α-Ti (space group P63/mmc) was studied in r2SCAN, where its density of states N(E) averaged over approximately E_F ± 0.2 eV equals 0.902 states/eV per atom and its mean Fermi speed equals 3.159 10⁵ m/s.

Within r2SCAN, hcp Ru (space group P63/mmc) is found to have a density of states N(E) averaged over approximately E_F ± 0.2 eV of 0.788 states/eV per atom and a mean Fermi speed of 6.940 10⁵ m/s.

Ti₃Hf₂C₂N₃ (space group Imm2, no. 44) (-1% equibiaxial strain in (001)) was studied in r2SCAN, where its density of states N(E) averaged over approximately E_F ± 0.2 eV equals 0.332 states/eV per atom, its strain-induced change in total energy equals 4.220 meV per atom and its average in-plane normal stress (+ tensile, − compressive) equals -6.229 GPa.

PtNi5Al2 (space group R-3m) (at 4 GPa) was studied in PBE, where its density of states N(E) averaged over approximately E_F ± 0.2 eV equals 0.750 states/eV per atom.

VWO₅ (space group Amm2, no. 38) was studied in LDA, where its density of states N(E) averaged over approximately E_F ± 0.2 eV equals 0.407 states/eV per atom, its spin polarisation in the vicinity of the Fermi level equals 62.57 % and its maximum local spin moment equals 0.529 μ_B.

hexagonal molybdenum monophosphide was studied in vdW-DF-cx, where its density of states N(E) averaged over approximately E_F ± 0.2 eV equals 0.389 states/eV per atom and its mean Fermi speed equals 6.213 10⁵ m/s.

Within LDA, CoIr₂Si₆ (space group Immm, no. 71) is found to have a density of states N(E) averaged over approximately E_F ± 0.2 eV of 0.353 states/eV per atom.

Within r2SCAN, PbSrRu₂O₆ (space group P4mm, no. 99) (at the lattice parameters of PbSrSn₂O₆) is found to have a density of states N(E) averaged over approximately E_F ± 0.2 eV of 0.341 states/eV per atom, a spin polarisation in the vicinity of the Fermi level of -67.62 % and a maximum local spin moment of 1.210 μ_B.

Within PBEsol, CeZrNi₄ (space group F4̄3m, no. 216) (-3% equibiaxial strain in (001)) is found to have a density of states N(E) averaged over approximately E_F ± 0.2 eV of 1.443 states/eV per atom, a strain-induced change in total energy of 18.17 meV per atom and an average in-plane normal stress (+ tensile, − compressive) of -7.152 GPa.

Within LDA, CrB-type calcium monosilicide (P = 4 GPa) is found to have a density of states N(E) averaged over approximately E_F ± 0.2 eV of 0.462 states/eV per atom.

Within LDA, FeCoB₂ (space group I4̄m2, no. 119) is found to have a density of states N(E) averaged over approximately E_F ± 0.2 eV of 0.611 states/eV per atom, a spin polarisation in the vicinity of the Fermi level of -44.98 % and a maximum local spin moment of 1.475 μ_B.

Within PBEsol+SOC, B2 TiRu (space group Pm-3m) (at 6 GPa) is found to have a density of states N(E) averaged over approximately E_F ± 0.2 eV of 0.259 states/eV per atom and a mean Fermi speed of 7.080 10⁵ m/s.

rock-salt InN (space group Fm-3m) was studied in TPSS, where its density of states N(E) averaged over approximately E_F ± 0.2 eV equals 0.013 states/eV per atom and its energy difference ΔE with respect to the wurtzite phase equals 112.5 meV per atom.

CsCl-type iron monoaluminide (P = 2.5 GPa) was studied in r2SCAN, where its density of states N(E) averaged over approximately E_F ± 0.2 eV equals 0.998 states/eV per atom, its mean Fermi speed equals 3.307 10⁵ m/s, its spin polarisation in the vicinity of the Fermi level equals -81.91 % and its maximum local spin moment equals 0.820 μ_B. In the lab, FeAl (Pm-3m) at ambient pressure shows an ordered moment of 0 μB (for Fe).

hcp Y (space group P63/mmc) (at 8 GPa) was studied in r2SCAN, where its density of states N(E) averaged over approximately E_F ± 0.2 eV equals 1.740 states/eV per atom and its mean Fermi speed equals 2.887 10⁵ m/s.

Within LDA, FeCoPtRh (space group Pmmm, no. 47) (at the lattice parameters of FeCoPtNi) is found to have a density of states N(E) averaged over approximately E_F ± 0.2 eV of 1.151 states/eV per atom, a mean Fermi speed of 3.107 10⁵ m/s, a spin polarisation in the vicinity of the Fermi level of 20.59 % and a maximum local spin moment of 2.534 μ_B.